When unstrained CsI (Pm-3m) is measured, the highest zone-centre phonon is 63.7 cm⁻¹ (give or take 1.7).
Q: What does LAK give for CsI (space group Fm-3m) (+1.5% biaxial strain in the (001) plane) (remark: without LO-TO splitting)?
A: The top optical phonon is 73 cm⁻¹.

Q: What does PBEsol give for tetragonal Ag3In (space group I4/mmm) (P = 6 GPa)?
A: The lattice constant a is 4.070 Å, the lattice constant c is 8.137 Å, the density is 10.80 g/cm³, the mean distance to the nearest neighbour is 2.877 Å and the mean distance from the Ag site to its 12 nearest neighbours is 2.877 Å.

Q: What does r2SCAN give for cubic cesium tin bromide (+1% biaxial strain in (110), no Poisson relaxation) (remark: doubtful: the result may have an error that comes from the set-up or the analysis)?
A: The mean electron mass is 0.15 electron masses.

Q: What does PBE give for rock-salt magnesium telluride?
A: The Poisson's ratio (Hill average) is 0.228, the longitudinal speed of sound in a polycrystal is 4.293 km/s, the transverse speed of sound in a polycrystal is 2.548 km/s and the elastic Debye temperature is 281.2 K.

Q: What does r2SCAN give for hcp potassium (remark: doubtful: it includes the strain energy of another functional's geometry)?
A: The energy relative to the bcc structure is -6.52 meV/atom.

Task: estimate the PBEsol result for Cs2TeCl3Br3 (space group R3m).
Answer: energy of formation -1.3 eV per atom

In the lab, unstrained CdSnO3 (Pnma) shows an optical gap of 3.0 eV (at an unstated temperature).
Q: What does HSE06@PBE give for monoclinic CdSnO3 (cadmium metastannate) (space group C2/m) (under biaxial strain of -2% in the (001) plane)?
A: The calculated smallest direct gap is 2.102 eV.

In experiments on Al (Fm-3m), the shear modulus is 27 GPa (99.5% pure), the Young's modulus is 70 GPa (fcc), the Poisson's ratio is 0.34 (pure, soft), the longitudinal speed of sound is 6.42 km/s (298 K) and the transverse speed of sound is 3.04 km/s (polycrystal, 295 K).
Task: estimate the SevenNet-0 (machine-learned potential) result for Al (space group Fm-3m).
Answer: shear modulus (Hill average) 22.22 GPa, Young's modulus (Hill average) 61.05 GPa, energy relative to the hcp structure -1.62 meV/atom, Poisson's ratio (Hill average) 0.374, longitudinal speed of sound in a polycrystal 6.366 km/s and transverse speed of sound in a polycrystal 2.857 km/s